Simulation summary

Task: estimate the HSE06+D3(BJ) result for 2H-WS2 (P63/mmc) (+3% uniaxial strain along [11-20]).
Answer: theoretical Eg (direct) 2.083 eV
Experiment gives WS2 (P63/mmc) a smallest direct gap of 1.97 eV (roughly, as the A exciton's energy, at an unstated temperature, by spectroscopic ellipsometry, on exfoliated multilayer flakes).

Task: estimate the DFT-PBEsol result for AgCu2Bi (Pmmn).
Answer: volume per atom 17.3 A^3/atom

Q: What does PBEsol+DMFT give for Sr2RuZnO6 (C2/m)?
A: The largest long-lived d-shell local moment in the paramagnetic state is 1.408 Bohr magnetons and the largest instantaneous d-shell magnetic moment is 2.093 Bohr magnetons.

Task: estimate the DFT-HSE06 result for AuCuHgSnS4 (I-4).
Answer: theoretical energy gap 0.42 eV

Task: estimate the DFT-PBEsol result for MgCd2O3 (P-3m1) (-0.75% biaxial strain in the (0001) plane).
Answer: strain energy per atom 1.103 meV/atom and half-trace of the in-plane stress tensor (compression negative) -1.831 GPa

Task: estimate the DFT-HSE06 result for La2CuAuZn4SnGe (Amm2).
Answer: theoretical energy gap 0.00 eV

Q: What does DFT-PBEsol give for YAlSi (P-62m)?
A: The heat of formation is -0.63 eV atom⁻¹.

Q: What does DFT-PBEsol give for ZrTi5N6 (P4/mmm)?
A: The heat of formation is -1.88 eV atom⁻¹.

Task: estimate the DFT-PBEsol result for SrCuZn2Sn (Imm2).
Answer: longitudinal sound speed in the polycrystalline material 3.978 km s⁻¹, polycrystalline transverse sound velocity 2.168 km s⁻¹ and elastic Debye temperature θD 263.4 K

Task: estimate the DFT-HSE06 result for BaZnO2 (Cmcm) (biaxially strained by -1% in the (010) plane).
Answer: theoretical Eg (direct) 3.931 eV, strain energy per atom 1.811 meV/atom and half-trace of the in-plane stress tensor (compression negative) -1.863 GPa

Task: estimate the HISS result for NbO2F (Imma).
Answer: volume per atom 14.9 A^3/atom

Q: What does SevenNet-0 (machine-learned potential) give for Hf2TaSi6 (C222)?
A: The heat of formation is -0.51 eV atom⁻¹.

Task: estimate the DFT-HSE06 result for Cs2Co4Se3S (Amm2) (remark: doubtful).
Answer: volume per atom 23.9 A^3/atom

Task: estimate the DFT-r2SCAN result for ordered GaP0.6As0.4 (R3m) (at the lattice parameters of In5P3As2).
Answer: theoretical energy gap 0.00 eV
Experimentally, unstrained GaP0.6As0.4 (alloy, F-43m) has a band gap of 2.1 eV (300 K).

Task: estimate the DFT-PBEsol result for InGaNAs (R3m) ((0001)-plane biaxial strain: -3%, cell clamped out of plane).
Answer: strain energy per atom 20.94 meV/atom and half-trace of the in-plane stress tensor (compression negative) -6.252 GPa

Task: estimate the DFT-PBEsol result for Sr2AlTaO6 (C2/m).
Answer: ρ 6.785 g/cm³, cell length a 9.516 Å, unit cell dimension b 5.494 Å, c-axis length 5.495 Å, cell angle beta (conventional cell) 125.3 ° and mean Al-site bond distance (CN = 6) 1.909 Å